1. CaVP2O7 [P-1]: r2SCAN+U largest atomic moment 2.31 μB, magnetisation 0.00 T, lead of parallel spins over the best other order -7 meV per magnetic atom
2. Ni13Pt2 [P-1]: r2SCAN meta-GGA bulk modulus 203 GPa
3. Zn15Sn16BSb32 [P-4]: HSEsol formation energy -0.06 eV per atom
4. NdMg4Ga2 [Cmmm]: r2SCAN meta-GGA density 4.06 g/cm³, energy above competing phases 10 meV/atom, states at Fermi level 0.40 per eV per atom
5. Zr6Cu7Zn16 [Fm-3m], (210) surface: r2SCAN meta-GGA surface energy 1.76 J/m²
6. NpPd8 [I4/mmm]: r2SCAN meta-GGA formation energy -0.39 eV per atom
7. Hf2GeN [P63/mmc], compare: mixture: DFT-LDA volume in LDA 14.54 Å³ per atom, formation energy in LDA -1.357 eV per atom
8. InWO4 [Cmmm]: r2SCAN+rVV10 (remark: with most of the surface rearranged) elongation of the equilibrium shape 1.19, flatness of the equilibrium shape 1.17, share of the equilibrium shape on its main form of face 49 %, mean surface energy of the equilibrium shape 0.974 J/m², formation energy of a 5 nm particle -1.982 eV per atom, sphericity of the equilibrium shape 0.90
9. Cs2LiGaP2 [Ibam]: HSE06 hybrid DFT computed band gap 2.05 eV
10. KNa2CuO2 [I4mm]: an optimally tuned hybrid with spin-orbit coupling computed band gap 4.37 eV
11. DyRu2P2 [I4/mmm]: r2SCAN meta-GGA density 9.16 g/cm³, energy above competing phases -32 meV/atom, states at Fermi level 0.37 per eV per atom
12. SrRh6B4 [P6/mmm], (0001) surface: r2SCAN meta-GGA adsorption energy of whole CH4 in r2SCAN -0.47 eV
13. Zr4Fe4Si7 [I4/mmm]: r2SCAN meta-GGA volume 14.3 Å³ per atom; vs experiment: volume = 14.46 Å³/atom (diffraction)
14. FePt8Ga7Sn8 [F-43m], element: Fe: r2SCAN, calibrated isomer shift of ⁵⁷Fe 0.40 mm/s
15. Sr24TiGe7O40 [Imm2]: r2SCANh magnetic moment 0.00 μB per atom
16. Pt4Ag5 [I4/mmm]: r2SCAN meta-GGA formation energy 0.02 eV per atom